Computed values

- ordered Ta$_2$Mo$_{0.5}$W$_{0.5}$Co [No. 123], +1.5% (110) biaxial strain: EAM (force field) mean atomic volume 16.0 Å^3/atom
- BaSrNb2O6 [P4/mmm]: DFT (r2SCAN) mean atomic volume 13.5 Å^3/atom
- ordered CdSe$_{0.5}$Te$_{0.5}$ [No. 160], +3% (0001) biaxial strain: DFT (PBEsol) mean atomic volume 32.2 Å^3/atom
- ZrTiN2O [Cc], -3% biaxial strain in the (001) plane: DFT (LDA) orientationally averaged effective hole mass (harmonic average) 1.718 m_0
- Fe$_7$Cr$_5$Y [No. 44], +1% (001) biaxial strain: PET-OMat-S (machine-learned potential) E(ε) − E(0) 2.073 meV atom⁻¹, mean in-plane normal stress in the tension-positive convention 2.644 GPa
- GaW$_4$S$_8$ [No. 216], +1.5% biaxial strain in (001), no Poisson relaxation: DFT (PBE) E(ε) − E(0) 5.253 meV atom⁻¹, mean in-plane normal stress in the tension-positive convention 3.111 GPa
- SnPt$_2$Cr$_2$Sb [No. 160]: DFT (PBEsol) (remark: not the ground state) ΔE$_f$ -0.08 eV atom⁻¹
- Au$_3$Li [No. 139]: DFT (PBE) N(E) within ~0.2 eV of E$_F$ 0.237 states/eV per atom, mean Fermi velocity ⟨v$_F$⟩ 10.83 10⁵ m/s
- TiSiC$_2$ [No. 186]: DFT (PBEsol) modulus of rigidity (Hill average) 71.78 GPa, VRH-averaged elastic modulus E 191.1 GPa, elastic tensor component C$_{11}$ 342.2 GPa, elastic tensor component C$_{12}$ 119.2 GPa, elastic tensor component C$_{13}$ 101.6 GPa
- CuAu3 [Pm-3m]: DFT (r2SCAN) (remark: doubtful) N(E) within ~0.2 eV of E$_F$ 0.244 states/eV per atom, mean Fermi velocity ⟨v$_F$⟩ 9.587 10⁵ m/s
- PbTiCl3I3, sheet, +1.6% biaxial strain in its plane: WC (remark: doubtful) ionization potential 6.48 eV
- CdHfO2Se [P4/mmm]: PET-OMat-S (machine-learned potential) mean atomic volume 18.3 Å^3/atom
- WNiSrBaO$_6$ [No. 216], uniaxial strain ε = -0.8% along [001]: PET-OMat-S (machine-learned potential) E(ε) − E(0) 0.395 meV atom⁻¹, uniaxial normal stress (compression negative) -1.237 GPa
- vanadium(III) nitride [No. 129], under an applied pressure of 8 GPa: DFT (PBE) mean atomic volume 8.5 Å^3/atom; vs observed: VN (Fm-3m) at ambient pressure: volume = 8.82 Å³/atom (293 K, diffraction)
- HfZr2SnO8 [P-4m2]: DFT (PBE) lowest q = 0 optical phonon frequency ν$_{opt}$ (minus sign if imaginary) -58.56 cm-1
- W$_3$CrN$_4$ [No. 166]: MACE-MPA-0 (machine-learned potential) (remark: doubtful: it relaxed to a cell whose proportions differ from the given one's by over 8%) lowest q = 0 optical phonon frequency ν$_{opt}$ (minus sign if imaginary) -154.4 cm-1
- ordered Na$_{0.5}$Li$_{0.5}$TaO$_3$ [No. 146]: MACE-MPA-0 (machine-learned potential) modulus of rigidity (Hill average) 70.68 GPa, VRH-averaged elastic modulus E 172.7 GPa, elastic tensor component C$_{11}$ 200.6 GPa, elastic tensor component C$_{12}$ 41.08 GPa, elastic tensor component C$_{13}$ 60.79 GPa, elastic tensor component C$_{33}$ 206.3 GPa
- Zn3SSeTe [P3m1]: SevenNet-0 (machine-learned potential) elastic tensor component C$_{44}$ 16.78 GPa, Poisson's ratio (Voigt–Reuss–Hill average) 0.351, longitudinal sound velocity v$_l$ (polycrystalline) 4.054 km s⁻¹, transverse wave speed c$_T$ in a polycrystalline solid 1.944 km s⁻¹, Debye temperature (elastic) 224.5 K
- hcp Pd [P63/mmc]: EAM (force field) compression modulus 192 GPa; vs observed: Pd (Fm-3m): bulk modulus = 180.8 GPa (298 K, isothermal)
- Ni$_4$AgCo$_5$ [No. 156]: EAM (force field) compression modulus 155 GPa
- rhodochrosite (MnCO3) [R-3c], +1% uniaxial strain along [11-20]: DFT (r2SCAN) total magnetic moment per atom 0.00 μ_B/atom
- tin(IV) oxide [No. 141], cell parameters taken from TiO$_2$: PET-OMAD-S (machine-learned potential) lowest q = 0 optical phonon frequency ν$_{opt}$ (minus sign if imaginary) 94.27 cm-1
- Sn$_2$SO$_5$ [No. 12], cell parameters taken from Pb$_2$SO$_5$: DFT (r2SCAN) mean nearest-neighbor separation 1.769 Å
- ordered In$_{0.5}$Ga$_{0.5}$P$_{0.5}$As$_{0.5}$ [No. 160]: PBE+D3(BJ) mean atomic volume 24.4 Å^3/atom